In the lab, MgAg (Pm-3m) shows a formation enthalpy of -36.9 kJ/mol (at 273 K, by solution calorimetry). Within LAK, β′-MgAg is found to have an enthalpy of formation of -0.10 eV/atom.
Within SCAN, hexagonal SnSe (space group #194) (remark: doubtful: it includes the strain energy of another functional's geometry) is found to have an energy difference ΔE with respect to the Pnma phase of 108.3 meV per atom.
monoclinic InCu₇O₄ (space group #12) ((001) biaxial strain, ε = +1.2%) was studied in PBE, where its electron band mass equals 0.25 m₀.
orthorhombic VCoSi (space group #62) was studied in LDA, where its density of electronic states g(E) within roughly 0.4 eV on either side of the Fermi level equals 0.815 states/eV per atom.
triclinic KMoS₂ (space group #2) was studied in PBEsol, where its electron band mass equals 0.55 m₀.
Measurements on unstrained Sr2H3I (P-3m1) find a = 4.26, c = 7.749 Å. Sr2H3I (space group P-3m1) (-2% uniaxial strain along [1-100]) was studied in PBE, where its a equals 4.194 angstrom, its lattice parameter c equals 7.741 angstrom, its theoretical density equals 4.239 g/cc, its average nearest-neighbor distance equals 2.648 angstrom, its shortest Sr nearest-neighbour distance equals 2.440 angstrom and its maximum distance from Sr to its first-shell neighbors equals 2.476 angstrom.
Within PBEsol0, α-GeTe (space group #160) is found to have a calculated minimum vertical band gap of 1.619 eV.
Within revPBE, ZnAl₂O₄ spinel (space group #227) ((001)-plane biaxial strain: +3%, cell clamped out of plane) is found to have a strain energy E_s of 20.20 meV per atom and a direction-averaged in-plane stress σ_ip (positive for tension) of 10.07 GPa.